Calculated properties

[r2SCAN+rVV10] Ni3In2Bi5 [P2/m]: volume = 24.9 Å³ per atom
[r2SCAN+U] orthorhombic Cr₂GeNiO₆ [Pnma, No. 62]: volume = 10.6 Å³ per atom
[r²SCAN] monoclinic Ba₂GeP₄Si [P2/c, No. 13]: volume = 25.4 Å³ per atom
[r2SCAN+rVV10] tetragonal Al₃S₆Y [I4₁/acd, No. 142]: volume = 20.0 Å³ per atom
[r²SCAN] tetragonal Ag₂CoFe [P4mm, No. 99]: volume = 14.4 Å³ per atom
[r²SCAN] triclinic BaCaGe₂O₆ [P1̄, No. 2], without spin polarization: volume = 15.2 Å³ per atom
[r2SCAN+rVV10] Mo3Bi [Pm-3n]: volume = 17.1 Å³ per atom
[r2SCAN+U+rVV10] orthorhombic CrF₇Mn [C222₁, No. 20]: volume = 11.3 Å³ per atom
[r²SCAN] tetragonal Fe₂GaGe [P4/mmm, No. 123]: volume = 13.3 Å³ per atom
[r2SCAN+rVV10] monoclinic LaSbTe₃ [P2₁/m, No. 11]: volume = 31.6 Å³ per atom
[HSE] rhombohedral BaF₁₂V₂ [R3̄m, No. 166]: volume = 16.1 Å³ per atom
[r2SCAN+rVV10] SnMo2O5 [C2/c]: volume = 11.7 Å³ per atom
[r2SCAN+rVV10] monoclinic N₄P₂SSi [P2₁, No. 4]: volume = 12.8 Å³ per atom
[r2SCAN+rVV10] LaSc2NbS6 [Cm]: volume = 23.1 Å³ per atom
[GGA-PBEsol] orthorhombic-I ZrO2 [Pbca]: volume = 11.1 Å³ per atom [experiment: ZrO2 (P21/c): volume = 11.73 Å³/atom (298 K, diffraction)]
[r²SCAN] trigonal AlN₄Nb₂Sc [P3̄m1, No. 164]: volume = 10.1 Å³ per atom